DFT results

BN in F-43m, +2.4% uniaxial strain along [001] / HISS / calculated bandgap energy: 6.40 eV; vs measured: unstrained BN (cubic, F-43m): band gap = 6.36 eV
Ti3W5 in No. 6 / PBEsol / calculated bandgap energy: 0.00 eV
CaMg2I6 in No. 12 / DSH / calculated bandgap energy: 5.33 eV
AlGa2N3 in No. 44, (001)-plane biaxial strain: +1% / PBEsol / calculated bandgap energy: 2.39 eV; vs measured: AlGa2N3 (alloy, P63mc): band gap = 4.09 eV (film, photoluminescence peak)
NbAs in No. 109 / SOGGA11 / calculated bandgap energy: 0.00 eV; vs measured: band gap = 0 eV (a metal, no gap)
Cd3HgTl4Cl4 in I-42m, +1.2% biaxial strain in the (001) plane / HSE06 / calculated bandgap energy: 0.00 eV
Hg2Cd3SeTe4 in No. 119 / LDA / calculated bandgap energy: 0.15 eV
ScSr2O4 in No. 139 / HSE06 / calculated bandgap energy: 0.00 eV
In3CuAs2Se2 in No. 115 / HSE06 / calculated bandgap energy: 0.45 eV
HfScMg in No. 107 / LAK / calculated bandgap energy: 0.00 eV
Ca2AuP in Fm-3m / r2SCAN / calculated bandgap energy: 0.58 eV
RuMo5 in No. 123 / r²SCAN+SOC / calculated bandgap energy: 0.00 eV
Ni2SrSi in No. 59 / HSE06 / calculated bandgap energy: 0.00 eV
Ga2InBaGe in No. 44 / PBEsol / calculated bandgap energy: 0.00 eV
SnGa3CN3 in No. 6 / mBEEF / calculated bandgap energy: 1.00 eV
CdInMn in No. 47 / HSE06 / calculated bandgap energy: 0.00 eV
alpha-Bi2SeO5 in Aem2, -1.6% biaxial strain in the (100) plane / RS-DDH / calculated bandgap energy: 4.49 eV
CaMg2Te3 in Immm / GW (G0W0 from r²SCAN) / calculated bandgap energy: 2.06 eV
InSeS in No. 14 / HSE06 / calculated bandgap energy: 2.14 eV
Ga2In2Ba in No. 139, (110)-plane biaxial strain: +2.4% / HSE06 / calculated bandgap energy: 0.00 eV
AgBaC2 in No. 123 / LAK / calculated bandgap energy: 0.00 eV
AgScMnCl6 in P312, on the lattice of KScMnCl6 / revPBE0 / calculated bandgap energy: 4.71 eV
Ti2NbC2N in No. 156, lattice fixed to that of HfTi2C2N / HSE06 / calculated bandgap energy: 0.00 eV
Al2GaInN4 in No. 8 / WC / calculated bandgap energy: 1.76 eV